Simulation summary

## B2 ZrRu
PBEsol results
enthalpy of formation: -0.6 eV/atom
measured: formation enthalpy -137 kJ/mol, or -0.712 eV/atom (calorimetry)

## Pb7S4Se3 (space group R-3m, rhombohedral), ordered, space group R-3m, 43% unlike pairs
PET-OMat-S (machine-learned potential) results
enthalpy of formation: -0.6 eV/atom

## MoTiS2Se2 (space group P3m1, trigonal)
LAK results
remark: doubtful: it includes the strain energy of another functional's geometry
enthalpy of formation: -0.9 eV/atom

## TiNb3Co8 (space group P-4m2)
PBEsol results
enthalpy of formation: -0.2 eV/atom

## SiSb2 (space group Pa-3, cubic)
PBE+D3 results
enthalpy of formation: 0.3 eV/atom

## NiMnCs2I6 (space group P-3m1, trigonal)
PBE results
enthalpy of formation: -0.9 eV/atom

## SnTiPb2O6 (space group P4/mmm, tetragonal)
PBEsol results
remark: doubtful: it includes the strain energy of another functional's geometry
enthalpy of formation: -1.9 eV/atom

## GeGa2Se2Te2 (space group I-4m2)
PBE results
enthalpy of formation: -0.2 eV/atom